Calculated properties

When LaNaO2 (I4_1/amd, tetragonal) is calculated with DFT-PBE, the atomic volume is 17 Å³/atom. Measurements on bulk ScN (Fm-3m) find a band gap of 0.9 eV. We ran PBE+D2 on the (001) surface of rock-salt ScN (Fm-3m) (9.0 Å film) (remark: doubtful: the gap is so narrow that the bands may be crossed or inverted) and found that its theoretical band gap is 0.1 eV. When ordered Mg0.8Zn0.2O (Immm, orthorhombic) is calculated with rigid-ion Morse (force field) (remark: without LO-TO splitting), the highest phonon wavenumber at q = 0 (without LO–TO splitting) is 677 1/cm. When a (11-20)-oriented AlNi surface (R-3m, rhombohedral) (4.1 Å thick film) is calculated with EAM (force field), the surface formation energy is 1.8 J m-2. We ran hybrid DFT (HSE06) on a (001)-oriented rutile-type CaBr2 surface (6.6 Å thick film) and found that its CBM depth below vacuum is 1.9 eV. Experiment gives TiO2 (anatase, I41/amd) a smallest direct gap of 3.98 eV (experiment quoted from earlier work). When TiO2 (Pnma, orthorhombic) is calculated with DFT-PBEsol, the theoretical lowest direct bandgap is 3.093 eV. We ran DFT-PBEsol on the (11-20) surface of HgZnS2 (P3m1) (5.9 Å film) and found that its surface formation energy is 0.3 J m-2. When a (110)-oriented Ga2TaScAs2 surface (F222, orthorhombic) (4.4 Å thick film) is calculated with revPBE, the WF is 4.0 eV. In experiments on Ba2ZnO3 (C2/c), the volume is 17.36 Å³/atom (diffraction). When Ba2ZnO3 (C2/c) is calculated with MACE-MPA-0 (machine-learned potential), the atomic volume is 18 Å³/atom. We ran PBE+D3(BJ) on vanadium replacing Sn in SnHfSe4 (P-3m1, trigonal) (1 out of 4) and found that its maximum spin magnetic moment on a single atom is 0.986 μB. We ran PET-OMat-S+D3(BJ) (machine-learned potential) on BiSbTe3 (C2/m, monoclinic) and found that its atomic volume is 33 Å³/atom. We ran DFT (LDA) on a (001)-oriented B20 SnRh surface (5.1 Å thick film) and found that its density of states within about 0.2 eV of the Fermi energy is 0.562 states/eV per atom. We ran DFT (r2SCAN) on a (100)-oriented InSc5N6 surface (C2/m, monoclinic) (14.3 Å thick film) and found that its CBM depth below vacuum is 3.0 eV. When a 2D sheet of Mo3SeS5 is calculated with PW91 (remark: doubtful), the E_vac − E_VBM is 6.0 eV. When HfZrTi6O16 (Pmmm) is calculated with DFT (r2SCAN), the crystallographic density Dx is 5.116 g/cm^3, the mean NN distance is 1.965 angstrom, the a is 6.069 angstrom, the b-axis lattice constant is 6.564 angstrom, the c-axis lattice parameter is 6.622 angstrom and the mean Hf–neighbor distance (6 nearest neighbors) is 2.059 angstrom. When a 2D sheet of 1T-TiTe2 (thickness of 2 layers) is calculated with DFT-PBE, the density of states within about 0.2 eV of the Fermi energy is 0.460 states/eV per atom.